| Formula | Symmetry | Case | Functional | Remark | Result | experiment |
|---|---|---|---|---|---|---|
| RaCaSe2 | R-3m | - | SOGGA | - | elastic stiffness c13 32.52 GPa; elastic stiffness c33 73.27 GPa; elastic stiffness c44 34.65 GPa; Poisson's ratio from the Hill-averaged bulk and shear moduli 0.263; polycrystalline longitudinal elastic wave velocity vl 3.681 km s⁻¹; shear sound speed (polycrystalline) 2.087 km s⁻¹ | - |
| HfV2O4 | I4_1/amd | - | r²SCAN | - | highest spin magnetic moment among all atomic sites 2.141 μB | - |
| Lu2PdZnO6 | R-3 | - | GGA-PBEsol | - | mean clamped-ion dielectric constant 6.939; directionally averaged long-wavelength refractive index 2.634 | - |
| HfAgGa2 | P4/mmm | - | GGA-PBEsol | - | density of states within about 0.2 eV of the Fermi energy 0.320 states/eV per atom; Drude plasma energy ħω_p averaged over directions 5.290 eV; Drude ħω_p (ab-plane component) 4.862 eV; Drude plasma energy ħω_p along the c axis 6.057 eV; directionally averaged resistivity–mean free path product 13.98 10⁻¹⁶ Ω m²; product of resistivity and electron mean free path in the ab plane 17.08 10⁻¹⁶ Ω m² | - |
| Mg3HgS4 | Cmmm | - | GGA-PBEsol | doubtful: two programs disagree under PBEsol | computed band-gap energy 0.16 eV | - |
| KLiSe | P-6m2 | keeping the KLiS lattice | HSE | - | computed band-gap energy 3.36 eV | - |
| ScGaAlN3 | I4mm | - | GGA-PBEsol | doubtful | static relative permittivity 63.6 | - |
| NbFeAs | F-43m | - | DD-RSH-CAM | - | computed band-gap energy 1.23 eV | - |
| GaAl2N3 | Imm2 | (001)-plane biaxial strain: -1% | WC | - | computed minimum vertical band gap 3.310 eV | GaAl2N3 (alloy, P63mc): band gap 4.87 eV (film, optical transmittance and reflectance) |
| Ag2ZnIn | Cmmm | - | BEEF-vdW | - | lowest zone-center optical phonon frequency (negative if imaginary) 15.84 cm^-1 | - |
| HfSn2GeO8 | Immm | - | r²SCAN | - | computed band-gap energy 2.23 eV | - |
| NbNi2 | Immm | (001)-plane biaxial strain: +3.6% | r2SCAN+rVV10 | - | density of states within about 0.2 eV of the Fermi energy 0.697 states/eV per atom; mean Fermi speed 3.725 10⁵ m/s; E_strained − E_unstrained 35.18 meV/atom; average in-plane stress (tensile positive) 11.82 GPa | - |
| BaAgSb | P6_3/mmc | - | r²SCAN | - | V/N 31.8 Å^3/atom | volume 30.99 Å³/atom (diffraction) |
| RuAl2 | I4/mmm | under uniaxial strain of +1.5% in the [001] direction | r²SCAN | - | V/N 13.8 Å^3/atom | - |
| wurtzite ZnO | P63mc | -2.25% biaxial strain in the (10-10) plane, other dimensions held | AM05 | - | E_strained − E_unstrained 12.82 meV/atom; average in-plane stress (tensile positive) -7.628 GPa | - |
| MgZn2F6 | P-31m | at 12 GPa | GGA-PBEsol | - | static relative permittivity 7.1 | - |
| CdSnAsSb | Cc | - | HSE | doubtful: it includes the strain energy of another functional's geometry | ΔEf -0.14 eV atom⁻¹ | - |
| BaCu2HfS4 | I222 | keeping the BaCu2HfSe4 lattice | BLYP | - | computed minimum vertical band gap 1.852 eV | - |
| Ba3Au2Cd2As4 | P-3m1 | - | GGA-PBEsol | - | ΔEf -0.81 eV atom⁻¹ | - |
| RbAgTiF6 | P312 | - | HSE | - | computed minimum vertical band gap 4.949 eV; Hill-averaged shear modulus GH 7.67 GPa; VRH Young's modulus 20.46 GPa; elastic stiffness c11 43.58 GPa; elastic stiffness c12 29.66 GPa; elastic stiffness c13 11.97 GPa | - |
| Al3GaPAs2Sb | P1 | - | HSE | - | ΔEf -0.50 eV atom⁻¹ | - |
| Cd2HgZn3O6 | P3m1 | keeping the Mg2HgZn3O6 lattice | HSE | - | computed band-gap energy 0.43 eV | - |
| Ti3Mn2Fe | P4/mmm | +3% biaxial strain in the (001) plane, other dimensions held | LDA (VWN) | - | density of states within about 0.2 eV of the Fermi energy 0.959 states/eV per atom; spin polarisation of the electronic states near the Fermi level -23.39 %; highest spin magnetic moment among all atomic sites 0.640 μB | - |
| Ta2FeZn3 | R-3m | keeping the Zr2FeZn3 lattice | GGA-PBEsol | - | magnetic moment 0.00 μB per atom | - |
| Ga3AsSb2 | P3m1 | pressurized to 4 GPa | r2SCAN+SOC | - | V/N 25.2 Å^3/atom | - |
| BaMgAg | P4/nmm | - | optB86b-vdW | - | ΔEf -0.22 eV atom⁻¹ | - |
| NaCu2PSeS3 | Cm | - | HSE | - | mean S–neighbor distance (3 nearest neighbors) 2.252 angstrom; mean Se–neighbor distance (3 nearest neighbors) 2.397 angstrom | - |
| Ba3SrBe2As4 | Cm | - | HSE | - | mixing energy relative to Sr2BeAs2 and Ba2BeAs2 in the Cmc21 structure 8.022 meV/atom | - |
| CaTlInBr2Cl2 | Cm | - | GGA-PBEsol | - | static relative permittivity 15.6 | - |
| Tl2SBr2Cl4 | I4/mmm | - | LC-ωPBE | - | bulk modulus B0 15 GPa | - |
| TiIrCuAl | F-43m | - | r2SCAN+rVV10 | - | computed band-gap energy 0.00 eV | - |
| Sb3ScSe2S2Te2 | Cm | - | rVV10 | - | V/N 28.1 Å^3/atom | - |